Computed values

With DFT (PBE), we obtain for LaGd3Pt4Bi4 in #215 a density of 11.56 g/cm³, a mean distance to the nearest neighbour of 2.945 Å, a lattice constant a of 6.839 Å, a mean distance from Gd to its 4 nearest neighbours of 2.945 Å and a mean distance from La to its 4 nearest neighbours of 3.012 Å.

With DFT (PBEsol), we obtain for ZrTiSi2O8 in #6 a density of 2.374 g/cm³, a mean distance to the nearest neighbour of 1.694 Å, a lattice constant a of 5.070 Å, a lattice constant b of 5.771 Å, a lattice constant c of 7.729 Å and a β of the conventional cell of 90.22 °.

With DFT-LDA, we obtain for Cd6Hg2SeSTe6 in #160 a density of 6.480 g/cm³, a mean distance to the nearest neighbour of 2.662 Å, a lattice constant a of 8.924 Å, a lattice constant c of 21.76 Å, a mean distance from Se to its 4 nearest neighbours of 2.645 Å and a mean distance from S to its 4 nearest neighbours of 2.566 Å.

Calculations on Ge2N2O in #36 with DFT (PBE) yield a density of 4.399 g/cm³, a mean distance to the nearest neighbour of 1.806 Å, a lattice constant a of 9.436 Å, a lattice constant b of 5.843 Å, a lattice constant c of 5.183 Å and a mean distance from Ge to its 4 nearest neighbours of 1.832 Å. Measurements on it find a = 9.312, b = 5.755, c = 5.105 Å (diffraction, on the paper's own axes).